DFT results

1. LuGaO3 in Imma: WC electron band mass 0.37 m₀
2. C13H12N2O2 in P-1, +2.4% equibiaxial strain in (001), other strain components zero: DFT-LDA computed E_gap 2.20 eV
3. Al2Ni7 in P-3m1: EAM (force field) lowest zone-centre optic mode frequency (negative when imaginary) 88.97 1/cm
4. KMgBiCl6 in P312, at 3 GPa: GGA-PBEsol computed E_gap 3.83 eV
5. Re2Nb2S7Te in Pm: rVV10 (remark: without LO-TO splitting) top zone-centre optical mode 417 1/cm
6. Mo9TiZr2 in Immm: SevenNet-l3i5 (machine-learned potential) formation energy from the elements -0.08 eV atom⁻¹
7. Sn4SrBaO6 in Amm2: DSH computed smallest direct gap 1.583 eV
8. Ru2PdNi3GeSi2 in Ama2, at 1.5 GPa: r²SCAN density of electronic states g(E) within roughly 0.4 eV on either side of the Fermi level 0.567 states/eV per atom
9. Zn3Hg2Se2STe2 in P1, Cm configuration, 46% heteroatomic pairs: GGA-PBEsol V/N 26.2 Å3/atom
10. Al6PtCoNb4 in P-3m1, -2.4% equibiaxial strain in (0001), other strain components zero: r²SCAN ⟨d_NN⟩ 2.552 Å, shortest Al–X distance (X in the first shell) 2.399 Å, longest Al bond length in the first coordination shell 2.962 Å
11. PuS in P63/mmc, starting from the wurtzite structure: r²SCAN net spin moment 2.99 μB per atom
12. alpha-MnMoO4-type VCrO4 in C2/m, at a pressure of 4.5 GPa: HSE computed E_gap 3.19 eV; vs measured: VCrO4 (Cmcm): optical gap = 2.62 eV (from a Tauc plot for direct transitions, at room temperature, by optical absorption, on a pressed polycrystalline pellet)
13. TaNi6Cd in P4/mmm: SevenNet-l3i5 (machine-learned potential) V/N 12.6 Å3/atom
14. InZr4MgC2 in P-6m2: GGA-PBEsol density of electronic states g(E) within roughly 0.2 eV on either side of the Fermi level 0.608 states/eV per atom
15. FeRbF6 in R-3, lattice parameters set to KFeF6 values: GGA-PBEsol C44 5.79 GPa, largest atomic spin magnetic moment 2.293 Bohr magnetons, Poisson's ratio from the Hill-averaged bulk and shear moduli 0.312, polycrystalline longitudinal elastic wave velocity v_l 3.228 km/s, transverse acoustic velocity v_T in polycrystalline form 1.687 km/s, elastic Debye temperature θ_D 233.8 K
16. Mn2HfAs2 in I4/mmm, +1% equibiaxial strain in (110), other strain components zero: r²SCAN computed E_gap 0.00 eV
17. U3Si2B2 in I4/mmm: PBEsol+SOC density of electronic states g(E) within roughly 0.2 eV on either side of the Fermi level 1.861 states/eV per atom, largest atomic spin magnetic moment 0.469 Bohr magnetons, largest single-atom μ_orb (magnitude) 0.131 Bohr magnetons
18. SnCu2Te3 in Imm2, at a pressure of 2 GPa: GGA-PBEsol elastic Debye temperature θ_D 202.1 K
19. ordered Ge0.9Sn0.1 in I-4: HSE computed E_gap 0.53 eV; vs measured: Ge0.9Sn0.1 (alloy, Fd-3m): smallest direct gap = 0.53 eV (film, 59 nm, 82 K, photovoltage spectroscopy)
20. Al10TiTa in R-3, (11-20)-plane biaxial strain: -1.5%: GGA-PBEsol V/N 15.7 Å3/atom
21. SnAg3F7 in R3m: GGA-PBEsol (remark: doubtful) hole effective mass (harmonic mean over directions) 3.216 m₀
22. GaFeNi2N in P4/mmm: GGA-PBEsol transverse acoustic velocity v_T in polycrystalline form 3.315 km/s, elastic Debye temperature θ_D 506.2 K
23. CoPt3Ge4 in Pm: DFT-LDA (remark: doubtful: it includes the strain energy of another functional's geometry) formation energy from the elements -0.48 eV atom⁻¹
24. SbNSe in P21/c, (001)-plane biaxial strain: +2%: r2SCAN+D3(BJ) hole effective mass (harmonic mean over directions) 0.326 m₀